Calculated properties

Task: estimate the r2SCAN+rVV10 result for monoclinic In6Te11Se4 (Cm).
Answer: calculated minimum vertical gap between the valence and conduction bands 1.41 eV

Task: estimate the r2SCAN result for trigonal Mg2AlB4O (P-3m1).
Answer: volume per atom 9.0 Å³ per atom

Q: What does r2SCAN+rVV10 give for trigonal Bi2PdGeSb2O12 (P312)?
A: The B_0 is 159 GPa.

Task: estimate the HSE06 result for orthorhombic calcium lutetium indium selenide (Ca2LuInSe4) (Cmmm).
Answer: calculated minimum vertical gap between the valence and conduction bands 1.80 eV

Task: estimate the r2SCAN+rVV10 result for monoclinic mercury telluride (HgTe6) (C2).
Answer: κ_ph,a (300 K, r2SCAN BTE) 0.56 W/mK, b-axis lattice thermal conductivity at 300 K from the Boltzmann transport equation with r2SCAN 0.48 W/mK, c-axis lattice thermal conductivity at 300 K from the Boltzmann transport equation with r2SCAN 0.66 W/mK, r2SCAN BTE mean free path Λ_50 at 50% thermal conductivity accumulation at 300 K 17.8 nm, r2SCAN-BTE orientationally averaged lattice thermal conductivity at 300 K in the isotopically pure limit 0.57 W/mK and r2SCAN BTE 4ph share of heat-carrying phonon scattering at T = 300 K 19.2 %

Q: What does r2SCAN+rVV10 give for orthorhombic SiS2?
A: The volume per atom is 24.3 Å³ per atom.
As measured, it has a volume of 24.96 Å³/atom (diffraction).

Q: What does r2SCAN give for rhombohedral MoHS (R3m)?
A: The spin polarization of the current (negative for minority spin) is 0.00 %, the lowest intraband plasma frequency over all polarization directions is 2.09 eV, the plasma frequency maximized over polarization directions is 4.46 eV, the resistivity × mean free path (ρλ) is 14.7 10⁻¹⁶ Ω m², the ρλ figure of merit along the optimum axis is 10.9 10⁻¹⁶ Ω m² and the worst-axis ρλ product is 52.3 10⁻¹⁶ Ω m².

Q: What does PBEsol give for trigonal yttrium zirconium nitride (YZr2N3) (P-3m1)?
A: The B_0 is 234 GPa.